Calculated properties

When MnSe (P63mc) is measured, the volume is 24.70 Å³/atom (diffraction). We ran MACE-MPA-0 (machine-learned potential) on MnSe (P63/mmc) (remark: not the ground state) and found that its V/N is 20 Å³ per atom.
Measurements on AlMn (τ, P4/mmm) find an ordered moment of 1.94 μB (for Mn). We ran PBEsol on AlMn (P4/mmm) (remark: not the ground state) and found that its N(E) within ~0.4 eV of EF is 1.392 states/eV per atom and its maximum atom-resolved spin moment is 1.559 Bohr magnetons.
We ran LDA on MgSe2Zn (P3m1, trigonal) and found that its CBM effective mass is 0.12 m₀.
When Ti3Mo3Co7 (R3m) is calculated with r2SCAN, the N(E) within ~0.4 eV of EF is 1.280 states/eV per atom.
When Sr2SnTiO6 (P4/mmm) is calculated with PBEsol, the calculated Eg (direct) is 3.033 eV.
We ran PET-OMat-S (machine-learned potential) on CaCoP2Pd (I-4m2, tetragonal) and found that its compression modulus is 110 GPa.
We ran PBEsol on half-Heusler BiCoZr (+1.5% uniaxial strain along [110], other dimensions held) and found that its calculated energy gap is 1.0 eV.
We ran rVV10 on Ge2In3 (R-3m, rhombohedral) and found that its heat of formation is 0.2 eV per atom.
We ran MACE-MPA-0+D3(BJ) (machine-learned potential) on NaLiS2 (P3m1) and found that its compression modulus is 33 GPa.
Experimentally, CsMgCl3 (P63/mmc) has a = 7.26, c = 6.18 Å (single crystal, single-crystal X-ray diffraction) and a density of 3.09 g/cm³ (hexagonal, CsNiCl3 type, single crystal, X-ray density). We ran PBE on hexagonal perovskite caesium magnesium chloride and found that its unit-cell edge length a is 7.447 Å, its length of lattice vector c is 6.259 Å, its crystal density is 2.912 g cm⁻³, its average nearest-neighbor distance is 2.760 Å, its shortest bond length from Mg to its first coordination sphere is 2.518 Å and its distance from magnesium to the furthest atom in its first coordination sphere is 2.518 Å.
As measured, InP (F-43m) has an electron mass of 0.08 m_e (300 K). We ran PBE on InP (indium monophosphide) (R-3m, rhombohedral) and found that its CBM effective mass is 0.06 m₀.
When AsNb3P2 (Cm, monoclinic) is calculated with PBE, the N(E) within ~0.4 eV of EF is 0.289 states/eV per atom.
We ran PET-OMat-S+D3(BJ) (machine-learned potential) on InTe (indium(II) telluride) (P-6m2, hexagonal) and found that its relative energy vs. the C2/m polymorph is 9.87 meV atom⁻¹.
We ran PET-OMAD-S (machine-learned potential) on Ir2NiPtSi4 (Pm, monoclinic) (-0.8% biaxial strain in the (100) plane) and found that its energy difference ΔE with respect to the unstrained lattice is 1.866 meV atom⁻¹ and its ⟨σ∥⟩ (tension positive) is -2.664 GPa.
When Na2OSb2Ti2 (I4/mmm, tetragonal) (+2.4% biaxial strain in the (001) plane, other dimensions held) is calculated with MACE-MPA-0 (machine-learned potential), the energy difference ΔE with respect to the unstrained lattice is 12.16 meV atom⁻¹ and the ⟨σ∥⟩ (tension positive) is 3.685 GPa.
We ran PBEsol on FLu3Si2 (P-4m2, tetragonal) and found that its N(E) within ~0.2 eV of EF is 0.789 states/eV per atom.
We ran PBE on a sheet of GdLuBr6 and found that its average nearest-neighbor distance is 2.770 Å, its thickness between the outermost atoms is 3.209 Å, its unit-cell edge length a is 7.218 Å and its average nearest-neighbor distance at the 6-coordinate Lu site is 2.759 Å.
When CCl12Ga7 (R-3, rhombohedral) is calculated with PBE, the V/N is 23 Å³ per atom.
We ran PBE on Mo3Te8Zr (Pm, monoclinic) (+2.4% uniaxial strain along [001]) and found that its N(E) within ~0.4 eV of EF is 0.538 states/eV per atom.
We ran vdW-DF-C09 on Sn3Ge4Si3 (Cm) and found that its heat of formation is 0.1 eV per atom.
When Ge3NiRu5Si3 (Imm2, orthorhombic) (+0.8% uniaxial strain along [010]) is calculated with PBEsol, the V/N is 13 Å³ per atom.
When Ge3HfO8 (P2/m, monoclinic) is calculated with SevenNet-l3i5 (machine-learned potential), the heat of formation is -2.0 eV per atom.
When unstrained AlHO2 (Pnma) is measured, the volume is 7.38 Å³/atom (diffraction). When AlHO2 (Pa-3, cubic) (+2.4% uniaxial strain along [001]) is calculated with SCAN, the V/N is 7 Å³ per atom.
We ran PBE on AlCd3GaO8Sn (Cm, monoclinic) (+1% biaxial strain in the (010) plane) (remark: doubtful) and found that its directional harmonic mean hole mass ⟨1/mh*⟩⁻¹ is 2.527 m₀.